First-principles data

Q: What does r2SCAN give for Al2Bi6Ca5 (120) in Pbam, orthorhombic?
A: The surface energy is 0.41 J/m².

Q: What does r2SCAN give for Ge4Ni7 (100) in Imm2, orthorhombic (NSP calculation)?
A: The surface energy is 1.46 J/m².

Q: What does r2SCAN, quasi-harmonic to first order give for zinc orthotitanate in P4322, tetragonal?
A: The mean linear thermal expansion at 300 K by r2SCAN is 8.5 10⁻⁶/K, the mean linear thermal expansion from 300 to 1000 K by r2SCAN is 10.0 10⁻⁶/K, the mean Grüneisen parameter at 300 K by r2SCAN is 1.49 and the thermal pressure coefficient at 300 K by r2SCAN is 4.47 MPa/K.
As measured, Zn2TiO4 (alloy, Fd-3m) has a linear thermal expansion coefficient of 11.7 10⁻⁶/K (293 to 1298 K, high-temperature powder XRD).

Q: What does r2SCAN+rVV10, harmonic give for O9Sr3Y4 in R3, rhombohedral?
A: The lowest optical phonon at Γ (negative if imaginary) by r2SCAN is 74 cm⁻¹, the highest phonon at Γ without the LO shift by r2SCAN is 664 cm⁻¹, the lowest phonon among the waves that double the cell (negative if imaginary) by r2SCAN is 47 cm⁻¹, the most imaginary phonon (negative, or 0 if there is none) by r2SCAN is 0 cm⁻¹, the top of the phonon spectrum by r2SCAN is 664 cm⁻¹ and the mean phonon frequency by r2SCAN is 278 cm⁻¹.

Q: What does r2SCAN give for Al2(SeO4)3 in R-3?
A: The theoretical least direct gap is 4.37 eV.

Task: estimate the r2SCAN result for Bi12O20Ti (301) in I23, cubic.
Answer: surface energy 0.60 J/m²

Task: estimate the r2SCAN result for Mg2NiSc2 in I4/mmm, tetragonal.
Answer: net magnetic moment 0.00 μB per atom

Task: estimate the r2SCAN result for IrSiY (101) in Pnma, orthorhombic.
Answer: surface energy 1.31 J/m²

Task: estimate the r2SCAN result for Al2B2Cr2Ir in Cmmm, orthorhombic (remark: the magnetic order is undecided).
Answer: largest atomic moment 0.42 μB, magnetisation 0.13 T, size of the spin polarisation at Fermi level 41 % and lead of parallel spins over the best other order 1 meV per magnetic atom

Q: What does r2SCAN give for Nb3Cr3C in Fd-3m?
A: The net magnetic moment is 0.00 μB per atom.

Task: estimate the HSE06 result for AsCa2I in R-3m, rhombohedral.
Answer: theoretical band gap 2.18 eV

Q: What does r2SCAN give for Sb3Y5 in P63/mcm, hexagonal?
A: The bulk modulus is 70 GPa.

Task: estimate the r2SCAN+U+rVV10 result for CaCu3Ge4O12 in Im-3, cubic.
Answer: bulk modulus 241 GPa

Task: estimate the r2SCAN result for NaO6RuSr3 (11-20) in R-3c, rhombohedral.
Answer: surface energy 1.01 J/m²

Task: estimate the AFQMC on cohesion (against r2SCAN) result for Be3O4Sr in P-62c, hexagonal.
Answer: correction by AFQMC to the cohesive energy -0.12 eV per atom

Task: estimate the r2SCAN+rVV10 result for Nb3Te2 in I4/mmm, tetragonal.
Answer: volume 22.6 Å³ per atom

Q: What does r2SCANh give for CeLi2N2 in P-3m1, trigonal?
A: The formation energy is -1.12 eV per atom.

Q: What does HSE06 give for BiGeTe3 in R-3, rhombohedral?
A: The theoretical least direct gap is 0.61 eV and the theoretical band gap with spin-orbit coupling is 0.06 eV.

Q: What does r2SCAN+rVV10 give for Ca6MoO8 in Fm-3m, cubic?
A: The largest atomic moment is 1.05 μB and the magnetisation is 0.00 T.

Q: What does r2SCAN give for GaMn2Pt5 in Pbam, orthorhombic?
A: The shear modulus is 74 GPa and the Young's modulus is 198 GPa.

Task: estimate the AFQMC on cohesion (against r2SCAN) result for AlGeO3 in P-31m, trigonal.
Answer: correction by AFQMC to the cohesive energy 0.03 eV per atom

Q: What does r2SCAN+rVV10 give for Al2Te6Zn3 in C2, monoclinic?
A: The shear modulus is 23 GPa and the Young's modulus is 58 GPa.

Q: What does r2SCAN+U give for BaH2Ni3O10V2 in R-3m, rhombohedral?
A: The formation energy is -2.01 eV per atom.

Q: What does r2SCAN give for the (103) surface of FeCuZn in P4/nmm?
A: The surface energy is 1.72 J/m².